Calculated properties

In experiments on unstrained PtSn2 (Fm-3m), the volume is 22.25 Å³/atom (diffraction).
Q: What does PBEsol give for fluorite-type PtSn2 [Fm-3m, #225] (-1.5% uniaxial strain along [111])?
A: The atomic volume is 22.3 Å³ per atom.

Experimentally, CuPd (Pm-3m) has a volume of 13.34 Å³/atom (diffraction).
Task: estimate the PBE result for L10 CuPd [P4/mmm, #123].
Answer: atomic volume 13.7 Å³ per atom

Experimentally, unstrained SrS (Fm-3m) has a volume of 27.26 Å³/atom (diffraction).
Q: What does PBE+D3(BJ) give for NaCl-type SrS (+1.5% biaxial strain in the (001) plane)?
A: The atomic volume is 27.6 Å³ per atom.

Q: What does SevenNet-l3i5 (machine-learned potential) give for InGaN2 [R-3m]?
A: The atomic volume is 11.4 Å³ per atom.

Task: estimate the PBE result for Ir1 Ni1 Ru2 [P3m1, #156].
Answer: atomic volume 13.4 Å³ per atom

Task: estimate the r²SCAN result for Al1 Ir2 W1 [P4/mmm, #123].
Answer: atomic volume 14.1 Å³ per atom

Experiment gives K2S (Fm-3m) a volume of 33.65 Å³/atom (diffraction).
Task: estimate the PET-OMAD-S (machine-learned potential) result for antifluorite K2S.
Answer: atomic volume 32.9 Å³ per atom

Task: estimate the r²SCAN result for As1 C1 Ti2 [R-3m, #166].
Answer: atomic volume 13.4 Å³ per atom

In the lab, ScGa3 (Pm-3m) shows a volume of 17.17 Å³/atom (diffraction).
Q: What does PBEsol give for L12 ScGa3 [Pm-3m, #221]?
A: The atomic volume is 16.6 Å³ per atom.

Experiment gives unstrained Re (P63/mmc) a volume of 14.71 Å³/atom (diffraction).
Task: estimate the PBE result for hexagonal close-packed Re (+1.5% biaxial strain in the (10-10) plane).
Answer: atomic volume 15.2 Å³ per atom

Q: What does PET-OMat-S (machine-learned potential) give for B2 CoAl [Pm-3m, #221] (at 5 GPa)?
A: The atomic volume is 11.3 Å³ per atom.

Task: estimate the PBE result for B3P2N [Imm2].
Answer: atomic volume 9.7 Å³ per atom